Calculated properties

- tetragonal B2 C2 La1 in #140: DFT-PBEsol volume 11.3 Å³/atom [measured: B2 C2 La1 (P4/mbm): volume 11.55 Å³/atom (diffraction)]
- triclinic Ga2 Mn1 O1 S3 in #1: DFT-HSE06 volume 20.0 Å³/atom
- tetragonal Ge1 S1 Y1 in #129: r2SCAN+SOC volume 20.9 Å³/atom
- orthorhombic Ag1 Na1 Rb2 Se4 Ti1 in #21: LAK volume 32.2 Å³/atom